{"formula": "1T-TaSe2", "xc": "r2SCAN+D3(BJ)", "electronic density of states near the Fermi level (within about 0.2 eV) [states/eV per atom]": 0.511, "mean Fermi speed [10⁵ m/s]": 5.288}
{"formula": "Cu2NiSiO4", "sg": "P2/m", "case": "-0.8% uniaxial strain along [001]", "xc": "evGW0@r2SCAN", "calculated bandgap [eV]": 2.83}
{"formula": "Ge4MgSSe4", "sg": "#160", "xc": "MACE-MPA-0 (machine-learned potential)", "volume per atom [Å³ per atom]": 22.4}
{"formula": "Sn2AlNbO6", "sg": "#25", "xc": "HSE06", "density [g/cm^3]": 5.864, "mean NN distance [Å]": 1.920, "unit cell dimension a [Å]": 3.758, "unit cell dimension b [Å]": 7.606, "c [Å]": 4.491, "mean bond length between the Sn site and its 11 nearest neighbours [Å]": 2.767}
{"formula": "ZnCdSn2P3As", "sg": "P1", "xc": "PBEsol", "ΔE_f [eV per atom]": -0.13}
{"formula": "V5Mo3", "sg": "#25", "xc": "HSE06", "calculated bandgap [eV]": 0.00}
{"formula": "Ag2HgSiSe4", "sg": "#121", "case": "under +6.75% shear between [110] and [001]", "xc": "SG4", "E(ε) − E(0) [meV/atom]": 6.395, "τ_shear [GPa]": 1.208}
{"formula": "1T-VSe2", "sg": "#164", "case": "+1% uniaxial strain parallel to [0001]", "xc": "HSE06+D3(BJ)", "calculated bandgap [eV]": 0.00}
{"formula": "TiNi2Al3", "sg": "P4/mmm", "xc": "PBEsol", "electronic density of states near the Fermi level (within about 0.4 eV) [states/eV per atom]": 0.569}
{"formula": "CuAu-type InGaAs2", "case": "+3% uniaxial strain parallel to [001]", "xc": "r2SCAN", "orientation-averaged phonon thermal conductivity at room temperature [W/mK]": 20.53, "basal-plane (⊥ c) lattice thermal conductivity at room temperature [W/mK]": 21.01, "lattice thermal conductivity κ_L along c at room temperature [W/mK]": 19.57, "isotropic average of the lattice thermal conductivity tensor at room temperature in the absence of isotopic disorder [W/mK]": 20.65, "measured": "unstrained In0.5Ga0.5As (alloy, F-43m): thermal conductivity 0.05 W/(cm K) (polycrystal, lattice part, minimum of the alloy series)"}
{"formula": "BaSrCa2Ge2", "sg": "Pmn21", "xc": "MN12-SX", "calculated bandgap [eV]": 0.84}
{"formula": "TiSn2Se6", "sg": "#12", "xc": "r2SCAN+rVV10", "electronic density of states near the Fermi level (within about 0.2 eV) [states/eV per atom]": 0.115}
{"formula": "TeS2", "sg": "C2", "case": "+4.5% shear strain between [001] and [010]", "xc": "r2SCAN+D3(BJ)", "remark": "doubtful: it relaxed to a cell whose proportions differ from the given one's by over 8%; without LO-TO splitting", "ω_max(Γ) [1/cm]": 417}
{"formula": "Pb6S5Se", "sg": "#12", "xc": "PBEsol", "calculated lowest direct bandgap [eV]": 0.186}
{"formula": "HgBe3S2Se2", "sg": "Cmm2", "xc": "HSE06", "density [g/cm^3]": 5.092, "mean NN distance [Å]": 2.229, "unit cell dimension a [Å]": 7.431, "unit cell dimension b [Å]": 7.486, "c [Å]": 5.272, "average distance between Be and its 4 nearest neighbours [Å]": 2.220}
{"formula": "Na2K2SSe", "sg": "#99", "xc": "AK13", "effective mass of electrons [mₑ]": 0.57}
{"formula": "ScTiCu4GeAl", "sg": "#123", "xc": "LDA", "electronic density of states near the Fermi level (within about 0.2 eV) [states/eV per atom]": 0.362}
{"formula": "Ti4Pt4Si3Ge", "sg": "#215", "xc": "PBEsol", "effective mass of electrons [mₑ]": 0.53}
{"formula": "3R-MoSe2", "sg": "#160", "case": "-0.8% uniaxial strain parallel to [0001]", "xc": "PET-MAD-S 1.6+D3(BJ) (machine-learned potential)", "orientation-averaged phonon thermal conductivity at room temperature [W/mK]": 40.87, "basal-plane (⊥ c) lattice thermal conductivity at room temperature [W/mK]": 60.02, "lattice thermal conductivity κ_L along c at room temperature [W/mK]": 2.572, "isotropic average of the lattice thermal conductivity tensor at room temperature in the absence of isotopic disorder [W/mK]": 45.38, "measured": "unstrained MoSe2 (P63/mmc): thermal conductivity 30 W/(m K) (in the basal plane, 295 K, frequency-domain magneto-optical Kerr effect), thermal conductivity 2.5 W/(m K) (along c, 295 K, time-domain thermoreflectance)"}
{"formula": "TiCoIrSn", "sg": "#119", "xc": "AM05", "remark": "doubtful: the average over energy may be far from the value at the Fermi level itself, and can even change the other way", "electronic density of states near the Fermi level (within about 0.2 eV) [states/eV per atom]": 0.714, "mean Fermi speed [10⁵ m/s]": 1.794}
{"formula": "SrSi2", "sg": "#129", "xc": "r2SCAN", "electronic density of states near the Fermi level (within about 0.2 eV) [states/eV per atom]": 0.492, "ħω_p (directional average) [eV]": 5.131, "in-plane Drude plasma frequency [eV]": 5.995, "c-axis Drude plasma frequency [eV]": 2.667, "(ρλ)_avg over directions [10⁻¹⁶ Ω m²]": 14.72, "ρ_0λ within the basal plane [10⁻¹⁶ Ω m²]": 11.38}
{"formula": "HfW2S6", "sg": "P-31m", "xc": "r2SCAN+D3(BJ)", "remark": "without LO-TO splitting", "ω_max(Γ) [1/cm]": 377}
{"formula": "BaIn2", "sg": "#74", "xc": "r2SCAN", "remark": "doubtful", "room-temperature resistivity [μΩ-cm]": 45.3}
{"formula": "Hf2NbSb", "sg": "#123", "xc": "PBEsol", "ΔE_f [eV per atom]": -0.37}